Al2Pt3Cu3Ni2 (space group Pm)
functional: PBEsol
net magnetization: 0.07 Bohr magnetons per atom

Co2Ni3Mo (space group P-6m2)
functional: PBEsol+SOC
net magnetization: 0.77 Bohr magnetons per atom

alpha-oxygen (O), starting from the C2/m structure
functional: rVV10+SOC
net magnetization: 1.00 Bohr magnetons per atom

Cu4AlGaO7 (space group P63/mmc)
functional: r²SCAN
net magnetization: 0.31 Bohr magnetons per atom

Mn3PdPt2 (space group P3m1)
functional: rMS-RPBEl
remark: not the ground state
net magnetization: 2.13 Bohr magnetons per atom

cobalt pyrophosphate (space group C2/m)
functional: PBEsol
net magnetization: 0.55 Bohr magnetons per atom

Zn6CuMn (space group P4/mmm), ε_biax = +3% in the (001) plane, all other strains zero
functional: LDA
net magnetization: 0.38 Bohr magnetons per atom

Fe3Ge2 (space group R-3m), spins parallel
functional: TASK
net magnetization: 1.39 Bohr magnetons per atom
expt.: Fe1.5Ge (alloy, Ni2In type, P63/mmc): saturation moment per atom 0.84 μB

copper molybdate (space group Cmcm), ε_[100] = +1.6%, uniaxial
functional: optB88-vdW
net magnetization: 0.17 Bohr magnetons per atom

ordered CrBr3.5Cl0.5 (space group Cm)
functional: PBEsol
net magnetization: 0.40 Bohr magnetons per atom

NiCo4RhRu2 (space group P4/mmm)
functional: PBEsol
net magnetization: 0.42 Bohr magnetons per atom

hexagonal Laves phase Co3Mn2Ge
functional: HSE06
net magnetization: 2.24 Bohr magnetons per atom

MnMg3O4 (space group Pmmm), -1.6% isotropic strain within the (010) plane
functional: HSE06
net magnetization: 0.00 Bohr magnetons per atom

rutile vanadium dioxide (space group P4_2/mnm), under +3% shear between [001] and [100]
functional: LDA+SOC
net magnetization: 0.30 Bohr magnetons per atom

CrIrAl2O8 (space group Cmmm), in the Sc2IrCrO8 lattice
functional: MS-B86bl
net magnetization: 0.11 Bohr magnetons per atom

L10 PtCo (space group P4/mmm)
functional: OFR2
net magnetization: 1.13 Bohr magnetons per atom
expt.: net moment 1.2 μB/atom

MnBaP (space group P4/nmm)
functional: LDA
net magnetization: 0.39 Bohr magnetons per atom

VGaMn3Se8 (space group R3m)
functional: r²SCAN
remark: doubtful
net magnetization: 0.54 Bohr magnetons per atom

vanadium diselenide (space group P6_3mc)
functional: r2SCAN+D3(BJ)
net magnetization: 0.33 Bohr magnetons per atom

GaNiPtIr (space group P4/nmm)
functional: LDA
net magnetization: 0.17 Bohr magnetons per atom

Co5Si3 (space group Cmmm)
functional: optB88-vdW
net magnetization: 0.08 Bohr magnetons per atom

Cu2Gd (space group Imma), ε_biax = +3% in the (001) plane, all other strains zero
functional: HSEsol
net magnetization: 2.47 Bohr magnetons per atom

Fe4PdCo2 (space group I4mm), -1.6% isotropic strain within the (110) plane
functional: PBEsol
net magnetization: 1.99 Bohr magnetons per atom

PrNi5 (space group P6/mmm), +1.6% biaxial strain in the (0001) plane
functional: MGGAC
remark: doubtful
net magnetization: 0.64 Bohr magnetons per atom

lead iron tantalate (space group Pmm2), +2% [001] uniaxial strain, lateral dimensions fixed
functional: r²SCAN
remark: not the ground state
net magnetization: 0.50 Bohr magnetons per atom

Co3Pd5 (space group P4/mmm), +3% biaxial strain in the (001) plane, other dimensions held
functional: HSE06
net magnetization: 1.03 Bohr magnetons per atom

NiCu3Pd4Mn (space group Fmm2)
functional: PBEsol
net magnetization: 0.51 Bohr magnetons per atom

barium nickelate (space group Pm-3m)
functional: HSE12s
net magnetization: 0.00 Bohr magnetons per atom

Cd3MnMg4S4Te4 (space group Cm), +4.5% [010] uniaxial strain, lateral dimensions fixed
functional: r²SCAN
net magnetization: 0.31 Bohr magnetons per atom

inverse Heusler Fe2CoSi (space group F-43m), +1% biaxial strain in the (001) plane
functional: HSE12s
remark: doubtful: the run may have ended in a false, metastable or unconverged electronic or spin state
net magnetization: 1.83 Bohr magnetons per atom
expt.: unstrained Fe2CoSi (inverse Heusler Xa (Hg2CuTi type), F-43m): saturation moment per atom 1.248 μB

Cu4Ni3Ru (space group Cmm2), under +3.38% shear between [010] and [100]
functional: HSE06
net magnetization: 0.51 Bohr magnetons per atom

CsScMnI6 (space group P312), +1.5% biaxial strain in the (0001) plane
functional: LDA
net magnetization: 0.56 Bohr magnetons per atom